In5P2As2Sb (space group Imm2) was studied in r²SCAN, where its atomic volume equals 28.6 Å^3/atom.
Within optB86b-vdW, LaAuGa₂Al₄ (space group P4/mmm) is found to have an atomic volume of 19.4 Å^3/atom.
Within r2SCAN+rVV10, SrSiO3 (space group Pm-3m) (+1.5% uniaxial strain along [110]) is found to have an atomic volume of 9.9 Å^3/atom. Experiment gives unstrained SrSiO3 (C2/c) a volume of 14.92 Å³/atom (293 K, diffraction).
In₂AlGaAs₂Sb₂ (space group Pm) was studied in PET-OMAD-S (machine-learned potential), where its atomic volume equals 28.4 Å^3/atom.
ZrAg₅ (space group Cmmm) was studied in vdW-DF3-opt2, where its atomic volume equals 18.1 Å^3/atom.
Within WC, MoN (space group P63/mmc) is found to have an atomic volume of 9.9 Å^3/atom. As measured, MoN (P63mc) has a volume of 10.01 Å³/atom (diffraction).
HgGeS (space group P3m1) was studied in LDA (remark: doubtful: it relaxed to a cell whose proportions differ from the given one's by over 8%), where its atomic volume equals 22.1 Å^3/atom.
Within r²SCAN, TeS (space group P1) ((001) in-plane biaxial strain of -3%) (remark: doubtful: it relaxed to a cell whose proportions differ from the given one's by over 8%) is found to have an atomic volume of 29.4 Å^3/atom.
Y₂LuAlO (space group P4/mmm) (15 GPa) was studied in HSE06, where its atomic volume equals 18.0 Å^3/atom.
Within LDA, K₂AsOF₅ (space group I4mm) is found to have an atomic volume of 14.1 Å^3/atom.
Within MACE-MPA-0 (machine-learned potential), MnRh₂Ga (space group Fm3̄m) is found to have an atomic volume of 14.0 Å^3/atom.
NbMo₅PtIr (space group Pmm2) was studied in r2SCAN+SOC, where its atomic volume equals 15.7 Å^3/atom.
Within LDA, Y4PSb3 (space group Cmmm) is found to have an atomic volume of 26.1 Å^3/atom.
Within MS2, TiRuRhAl (space group F-43m) is found to have an atomic volume of 13.7 Å^3/atom.
Cs₃RbS₂ (space group P4̄m2) (0.5 GPa) was studied in LDA, where its atomic volume equals 38.5 Å^3/atom.
KNaLiP (space group R3m) was studied in r²SCAN, where its atomic volume equals 26.4 Å^3/atom.